Computed values

| Compound | Symmetry | System | Functional | Remark | Result | observed |
|---|---|---|---|---|---|---|
| B1 InSe(110) surface | - | d$_{slab}$ = 6.3 Å | PBE | doubtful | density of states within about 0.2 eV of the Fermi level 0.379 states/eV per atom | - |
| HfZrSi$_2$O$_8$ | Imm2 | - | MACE-MPA-0 (machine-learned potential) | - | volume 10 Å³/atom | - |
| Hf$_6$ZrC$_7$ | R$\bar{3}$m | - | PBEsol | doubtful: it includes the strain energy of another functional's geometry | formation energy -1.0 eV/atom | - |
| ordered Sn$_{0.5}$Ge$_{0.5}$O$_2$(001) surface | P2/c | d$_{slab}$ = 5.1 Å | PBE+D3(BJ) | - | calculated band gap 2.6 eV | - |
| Fe$_4$Co(001) surface | C2/m | d$_{slab}$ = 10.3 Å | PBEsol | doubtful | mean distance to the nearest neighbour 2.350 Å; distance between the film's outermost nuclei 9.026 Å; shortest distance between two atoms 2.327 Å | - |
| InGaSe2 | P3m1 | - | PBE+D3(BJ) | - | electron effective mass 0.08 m_e | - |
| ordered AlP$_{0.75}$As$_{0.25}$ | Pm | neutral missing As atom (v$_{As}$) (site 1 of 2), 32-atom simulation cell | PBEsol | doubtful | net spin moment of the cell 1 μB | - |
| NiFe | P-6m2 | (11-20) surface, 8.6 Å film | PBE | doubtful: it includes the strain energy of another functional's geometry | surface energy 2.5 J/m2 | - |
| Ti$_2$NbAl$_8$ | Cm | - | r2SCAN+rVV10 | doubtful: it includes the strain energy of another functional's geometry | energy of mixing from Nb3Al8 and Ti3Al8 in the C2/m structure -6.008 meV/atom | - |
| SrPd$_2$As$_2$ | I4/mmm | Ge replacing As (Ge$_{As}$), substituted fraction x = 1/10 | PBEsol | - | density of states within about 0.4 eV of the Fermi level 0.442 states/eV per atom | - |
| ilmenite-type MnTiO$_3$ | - | - | LDA | - | largest spin moment on one atom 4.571 μB | ordered moment 4.55 μB (powder, for Mn, 4.2 K, neutron diffraction) |
| ilmenite-type MgMnO$_3$ | - | neutral missing Mg atom (v$_{Mg}$), relative to the pure elements, supercell of 40 atoms | PBEsol | - | formation energy 7.1 eV | - |